DFT results

Compound & Space group & Theory & Result & experimental value \\
\hline
phenakite (beryllium orthosilicate) & - & r2SCAN, from the elastic constants & longitudinal elastic wave velocity of the polycrystalline aggregate 10.53 km s⁻¹; v$_{t}$ (polycrystal) 5.92 km s⁻¹; θ$_{D}$ from the elastic constants C$_{ij}$ 945 K & longitudinal speed of sound 10.79 km/s (isotropic average of measured elastic constants), transverse speed of sound 5.74 km/s (isotropic average of measured elastic constants), Debye temperature 933 K (single crystal, from elastic constants, mean sound speed from measured single-crystal elastic constants) \\
monoclinic BiHg$_{2}$TaO$_{3}$F$_{3}$ & Pc, No. 7 & r2SCAN+rVV10, for the best-conducting or the mean polarisation & lowest plasmon energy (best-conducting or mean polarization) 2.33 eV & - \\
cubic Ru$_{2}$HfSi & Fm-3m, No. 225 & hybrid DFT (HSE06) & ω of the strongest Raman line (ω > 50 cm⁻¹, HSE06) 255 cm-1; frequency of the highest optical mode at Γ calculated with the HSE06 hybrid functional, neglecting LO–TO splitting 255 cm-1 & - \\
RbLiSi2Te3 & R3c & DFT (r2SCAN) & atomic volume 34 A^3/atom & - \\